Task: estimate the r2SCAN meta-GGA result for K8MnGa4Al3O16(OH)4 (space group P1).
Answer: volume per atom 14.9 Å³/atom

Task: estimate the r2SCAN+rVV10 result for a (001)-oriented surface of S6 Sn1 (space group P-1, no. 2).
Answer: IP 6.15 eV

Q: What does HSE06 hybrid DFT give for BaSrI4 (space group P21/m)?
A: The theoretical electronic band gap is 4.32 eV.

Q: What does r2SCAN meta-GGA give for a (10-10)-oriented surface of H1 Li3 O5 W1 (space group P6_3mc, no. 186) (remark: may be polar)?
A: The surface energy per unit area is 1.40 J/m².

Experiment gives Na2 O4 W1 (Fd-3m) a volume of 13.59 Å³/atom (298 K, diffraction).
Task: estimate the r2SCANh result for Na2 O4 W1 (space group P6_3/mmc, no. 194).
Answer: volume per atom 13.6 Å³/atom

Task: estimate the r2SCAN meta-GGA result for LaFe4Si2 (space group P42/mnm).
Answer: largest atom-resolved magnetic moment 2.67 μB, saturation magnetic polarisation Js 1.05 T, Fermi-level spin polarization magnitude 32 % and ferromagnetic stabilization energy relative to the lowest competing magnetic order 30 meV per magnetic atom

Q: What does r2SCAN+rVV10 give for Sn2RuSe6 (space group P21/m)?
A: The volume per atom is 24.2 Å³/atom.

Task: estimate the r2SCAN meta-GGA result for Co3 Y2 (space group Cmce, no. 64).
Answer: largest atom-resolved magnetic moment 1.74 μB, saturation magnetic polarisation Js 0.00 T, Fermi-level spin polarization magnitude 0.00 % and ferromagnetic stabilization energy relative to the lowest competing magnetic order -10.4 meV per magnetic atom

Task: estimate the r2SCAN meta-GGA result for O5 P1 V1 (space group Cc, no. 9).
Answer: mass density 2.52 g/cc, energy relative to the most stable decomposition products 81 meV atom⁻¹ and energy of cohesion 5.53 eV/atom

Q: What does r2SCAN meta-GGA give for W3MnCo4B4 (space group Pm)?
A: The G-modulus is 190 GPa and the Young's modulus is 471 GPa.

Task: estimate the DFT (PBEsol) result for Co3 Cu1 Ga2 Ti2 (space group P4_2/mcm, no. 132).
Answer: incompressibility 188 GPa

Q: What does r2SCAN+U give for Cl2 Fe2 O7 P2 (space group P-3, no. 147)?
A: The mass density is 2.05 g/cc and the energy relative to the most stable decomposition products is 42 meV atom⁻¹.

Task: estimate the r2SCAN meta-GGA result for Al14 Co3 Fe4 (space group P4/mnc, no. 128).
Answer: mass density 4.50 g/cc, energy of cohesion 4.24 eV/atom and DOS at EF 0.311 per eV per atom

Q: What does r2SCAN meta-GGA give for Mn4Fe5 (space group P4/nmm) (remark: the magnetic order is undecided)?
A: The net spin moment is 0.00 μB per atom.

Task: estimate the r2SCAN meta-GGA result for Au1 F6 Y1 (space group P4/mnc, no. 128).
Answer: volume per atom 14.5 Å³/atom

Task: estimate the r2SCAN meta-GGA result for La2 O6 Rh1 Y1 (space group P2_1/m, no. 11).
Answer: net spin moment 0.00 μB per atom

Q: What does r2SCAN meta-GGA give for Fe3 Ta1 (space group P4/mmm, no. 123)?
A: The G-modulus is 97 GPa and the Young's modulus is 249 GPa.

Task: estimate the r2SCAN meta-GGA result for Sr4SnO5 (space group Cm).
Answer: E_f -2.66 eV/atom

Task: estimate the r2SCAN meta-GGA result for Fe6CN3 (space group P1).
Answer: largest atom-resolved magnetic moment 2.75 μB, saturation magnetic polarisation Js 0.04 T and Fermi-level spin polarization magnitude 2 %

Q: What does r2SCAN+rVV10 give for ilmenite-type AgBiO3?
A: The G-modulus is 14 GPa and the Young's modulus is 41 GPa.

Task: estimate the r2SCAN+rVV10 result for Bi5 Ta3 (space group Pmma, no. 51).
Answer: mass density 11.53 g/cc, energy relative to the most stable decomposition products 20 meV atom⁻¹, energy of cohesion 4.70 eV/atom and DOS at EF 0.50 per eV per atom

Task: estimate the r2SCAN meta-GGA result for Be2 C2 W1 (space group P6_3/mmc, no. 194).
Answer: G-modulus 267 GPa and Young's modulus 614 GPa

Q: What does r2SCAN+rVV10 give for BPTeSe3 (space group P1)?
A: The E_f is 0.00 eV/atom.

Q: What does r2SCAN+rVV10 give for Ga2 Ge1 Sb1 (space group Pm, no. 6)?
A: The mass density is 5.60 g/cc, the energy relative to the most stable decomposition products is 42 meV atom⁻¹, the energy of cohesion is 3.29 eV/atom and the DOS at EF is 0.09 per eV per atom.

Q: What does r2SCAN meta-GGA give for a (150)-oriented surface of B1 Ni1 Ta1 (space group Cmcm, no. 63) (spin polarisation off)?
A: The surface energy per unit area is 3.12 J/m².

Task: estimate the r2SCAN meta-GGA result for CaY2HfSe6 (space group C2/m).
Answer: volume per atom 27.6 Å³/atom

Task: estimate the revTPSS result for Ga3 Pt1 Sc4 (space group Amm2, no. 38).
Answer: net spin moment 0.00 μB per atom

Task: estimate the HSE06 hybrid DFT result for Al1 Ga1 N2 (space group P3m1, no. 156).
Answer: theoretical electronic band gap 4.21 eV

Task: estimate the HSE06 hybrid DFT result for La2 O9 Tc3 (space group I23, no. 197).
Answer: theoretical smallest direct gap 2.46 eV, mass density 6.40 g/cc and energy relative to the most stable decomposition products 30 meV atom⁻¹

Q: What does r2SCAN meta-GGA give for VCrGe2 (space group P21)?
A: The net spin moment is 0.00 μB per atom.

Q: What does r2SCAN meta-GGA give for a (11-3)-oriented surface of Nd2 O6 V1 Zr1 (space group P2_1/c, no. 14)?
A: The surface energy per unit area is 1.38 J/m².

Task: estimate the r2SCAN meta-GGA result for CaAlSn5 (space group P-3m1).
Answer: E_f -0.21 eV/atom